compound, space group, system, functional, remark, result, experiment
SbAsBi6, R3m, -, GGA-PBEsol, -, bulk modulus B_0 39 GPa, -
Ag2InBS4, I-4, -, r²SCAN+D3(BJ), without LO-TO splitting, highest phonon wavenumber at q = 0 (without LO–TO splitting) 607 cm-1, -
La2MgO2, I4/mmm, -, r²SCAN, -, formation energy per atom -2.43 eV atom⁻¹, -
Mg2Ti2Pd, I4/mmm, -, GGA-PBEsol, -, density of states N(E) averaged over approximately E_F ± 0.2 eV 1.088 states/eV per atom; G_VRH 38.50 GPa; E_VRH 99.46 GPa; elastic tensor component C11 140.5 GPa; elastic tensor component C12 43.29 GPa; elastic tensor component C13 53.45 GPa, -
YBiO4, P2/c, -, GGA-PBEsol, -, formation energy per atom -2.09 eV atom⁻¹, -
Rh8CuAu, P4/m, -, LDA, -, calculated VBM–CBM gap 0.00 eV, -
Li2CdThTe4, P2/m, -, GGA-PBEsol, without LO-TO splitting, highest phonon wavenumber at q = 0 (without LO–TO splitting) 270 cm-1, -
NaMgAs, P-6m2, -, PET-MAD-S 1.6 (machine-learned potential), -, volume 25.8 Å³ per atom, NaMgAs (P4/nmm): volume = 23.26 Å³/atom (diffraction)
CaO, -, -, LDA, -, mean electronic dielectric constant ε_∞ 3.880; n_∞ (orientational average) 1.970; optical anisotropy Δn (n_e − n_o) 0.000, "electronic permittivity = 3.3 (rock-salt), refractive index = 1.837 (at 600 nm)"
Zr2Hf2CoIrSi4, C222, on the lattice of Zr2Ta2CoIrSi4, r²SCAN, -, density of states N(E) averaged over approximately E_F ± 0.2 eV 0.497 states/eV per atom; spin polarisation in the vicinity of the Fermi level 1.96 %; max. atomic spin moment m_s 1.358 μB, -
GeSiO4, Cmmm, ε_biax = -2% in the (001) plane, r²SCAN, -, lattice parameter a 5.926 Å; b-axis length 5.990 Å; cell length c 2.809 Å; crystal density 5.485 g/cc; mean nearest-neighbour (NN) spacing 1.784 Å; shortest bond length from Ge to its first coordination sphere 1.855 Å, -
SrCaPt2Ga, Imm2, -1.5% biaxial strain in the (010) plane, r²SCAN, -, "density of states N(E) averaged over approximately E_F ± 0.2 eV 0.353 states/eV per atom; E_strain 4.878 meV per atom; average in-plane normal stress (+ tensile, − compressive) -2.297 GPa", -
SnGe3, R3m, -, GFN1-xTB (tight binding), -, volume 26.3 Å³ per atom, -
HfPdAl2, P4/mmm, on the lattice of HfPdGa2, r²SCAN, -, density of states N(E) averaged over approximately E_F ± 0.2 eV 0.379 states/eV per atom; mean carrier speed at the Fermi energy 6.664 10⁵ m/s; polarization-averaged intraband plasma energy 5.412 eV; in-plane Drude plasma frequency 5.503 eV; c-axis unscreened plasma energy 5.226 eV; ρ × λ (directional average) 12.06 10⁻¹⁶ Ω m², -
orthorhombic ZnSiN2, Pna2_1, ε_biax = +0.5% in the (001) plane, GGA-PBEsol, -, total (electronic + ionic) dielectric constant 9.9, -
BaSb2Te4, R-3m, -, optB86b-vdW, -, formation energy per atom -0.54 eV atom⁻¹, -